Simulation summary

| Compound | Space group | Case | Functional | Remark | Result | measured |
|---|---|---|---|---|---|---|
| AgGaS₂ | Fdd2 | - | HSE06 | - | mean atomic volume 21.7 Å³/atom | AgGaS2 (I-42d): volume = 21.30 Å³/atom (diffraction) |
| AlGa₂LaPt(100) surface | Imm2 | 17.0 Å film | r2SCAN | - | avg. NN distance rNN 2.638 Å; height difference between the highest and lowest nuclei in the film 15.26 Å; closest atom–atom distance 2.424 Å | - |
| LaAg2Al2 | P4/nmm | neutral Ag vacancy (5-fold site), 40-atom cell, from the pure elements | vdW-DF | doubtful: it includes the strain energy of another functional's geometry | E_form 0.45 eV | - |
| HCuOF | P21/c | Ag substituting for Cu, 1 in 8 | r²SCAN+D4 | - | substitution energy E_sub 1.58 eV | - |